Computed values

Crystal  Space group  System  Functional  Remark  Electron affinity χ [eV]  observed
GaSe  P-6m2  sheet, 2 layers  PBE+D3(BJ)  -  3.96  GaSe (phase not stated): electron affinity 3.35 eV
GeBi2Te4  -  ultrathin sheet, +3% in-plane biaxial strain  HSE  doubtful: the step to a band edge, which was taken from another method's bands, may not hold here  4.70  -
theta-Al2O3  -  (001)-oriented surface, film 10.9 angstroms in thickness  PBE+D3  -  3.82  Al2O3 (amorphous): electron affinity 3 eV
WO2  P63/mmc  ultrathin sheet, 1 ML  GGA-PBE  -  5.10  -
GaInNSb  R3m  (11-20)-oriented surface, film 7.7 angstroms in thickness  vdW-DF-C09  -  4.28  -
SnS2  -  neutral S antisite on the Sn site in a sheet, cell size N_atoms = 36  GGA-PBE  -  5.47  -
WIn2O6  P42/mnm  (001)-oriented surface, film 9.6 angstroms in thickness  r²SCAN  -  3.11  -
SnCdSrH2  P3m1  (11-20)-oriented surface, film 14.2 angstroms in thickness  GGA-PBEsol  -  3.88  -
Na4H3F  P4/mmm  (110)-oriented surface, film 9.6 angstroms in thickness  GGA-PBE  -  0.88  -
Na3ClI2  P-3m1  (11-20)-oriented surface, film 6.6 angstroms in thickness  BLYP  -  1.92  -
ZrCl2  -  ultrathin sheet  PBEsol+SOC  -  2.97  -
Mg3HgS2Te2  P3m1  (11-20)-oriented surface, film 4.3 angstroms in thickness  GGA-PBEsol  -  3.28  -
t-SnBaF4  -  ultrathin sheet, 2-layer-thick film  SCAN  -  2.14  -
GeO2  -  thin (001)-oriented layer, about 7 Å thick, with tin in place of the outermost germanium  r²SCAN  -  5.28  -
SnSi2Ge3  Pmn21  (100)-oriented surface, slab thickness 8.1 Å, H-passivated  GGA-PBEsol  -  3.50  -
Al2InAs3  I-4m2  (100)-oriented surface, film 4.1 angstroms in thickness  HSE06@PBE  -  3.44  -
3R-WS2  R3m  ultrathin sheet, 3-layer-thick film  LDA  doubtful  4.17  -
ordered GaTe0.5Se0.5  P-3m1  ultrathin sheet, 2-layer-thick film  PBE+D3(BJ)  -  4.30  -
ordered Mg0.8Zn0.2O  C2/m  (110)-oriented surface, film 8.5 angstroms in thickness  GGA-PBE  -  3.33  -
ordered Ba0.5Sr0.5O  P4/mmm  (110)-oriented surface, film 8.2 angstroms in thickness  PBE+rVV10L  -  1.37  -
KHS  P21/m  (100) surface, 8.4 Å film  PBE+D3  -  1.40  -
quartz (SiO2)  P3121  (10-10)-oriented surface, film 7.2 angstroms in thickness  HSE06@PBE  -  4.92  SiO2 (amorphous): electron affinity 0.9 eV (298 K)
Ti2CaSrO6  I-42m  (100)-oriented surface, film 10.8 angstroms in thickness  GGA-PBE  -  3.76  -
MoSSe  -  sheet  GGA-PBEsol  doubtful  4.32  -
ordered Ge0.5Si0.5O2  C2221  (110)-oriented surface, film 10.2 angstroms in thickness  vdW-DF2  -  4.90  -
GaLiSe2  R3m  (11-20)-oriented surface, film 10.1 angstroms in thickness  MS2  -  4.45  -
ordered Mg0.2Zn0.8O  C2/m  (100)-oriented surface, film 17.4 angstroms in thickness  LDA  -  4.98  Mg0.2Zn0.8O (P63mc): electron affinity 3.7 eV (film, UPS and UV-vis Tauc gap)
ordered Mo0.5W0.5Se2  C2/m  ultrathin sheet, 2-layer-thick film  PBE+D3(BJ)  -  3.83  -
ordered W0.5Mo0.5O3  Pmc21  ultrathin sheet, 1 ML  rev-vdW-DF2  doubtful  7.84  -
hexagonal Na3P  P63/mmc  (0001)-oriented surface, film 4.4 angstroms in thickness  HSE03  -  2.01  -
zinc-blende InAs  F-43m  (110)-oriented surface, film 17.2 angstroms in thickness  HSE  -  4.13  electron affinity 4.9 eV (single crystal, (110) face, photoelectric threshold minus gap)
CsI  -  thin (110)-oriented layer, about 10 Å thick, with rubidium in place of the outermost cesium  GGA-PBEsol  -  2.06  -